DFT results

Formula; Symmetry; System; observed; Theory; Computed smallest direct gap [eV]
ordered MnSe0.5Te0.5; P-6m2, #187; -; MnSe0.5Te0.5 (alloy, P63mc): band gap = 2.7 eV (film, UV-visible optical transmission); LAK; 1.083
Bi3SbTe6; Cm, #8; -; -; PBE+D3(BJ); 0.156
LuAgS2; I41/amd, #141; +1.6% (100) biaxial strain; -; HSE06@PBE; 3.045
LuBiAl2O6; P4/mmm; at 2.5 GPa; -; DFT (PBE); 3.053
ordered Ge1.5Si1.5N4; C2, #5; -1.5% (001) biaxial strain; -; DFT (PBEsol); 3.157
anhydrous magnesium chloride (MgCl2); Cmcm, #63; -; MgCl2 (R-3m): band gap = 9.2 eV; HSE06@PBE; 5.342
ScAlAs2; P3m1, #156; -; -; hybrid DFT (HSE06); 2.432
cubic ZrO2; Fm-3m; at 12 GPa; ZrO2 (monoclinic, P21/c) at ambient pressure: smallest direct gap = 5.3 eV (electron energy loss spectroscopy); DFT-LDA; 3.884
HfZrO4; Pc; +1.5% biaxial strain in the (100) plane; -; HSE06@PBE; 6.205
PbSb2O6-type CaSb2O6; P-31m; +2.4% biaxial strain in the (10-10) plane; -; HSEsol; 4.635
MgSnO2; P4/nmm, #129; -; -; rev-vdW-DF2; 1.848
ScBi2BO6; R3, #146; -; -; DFT (PBE); 3.496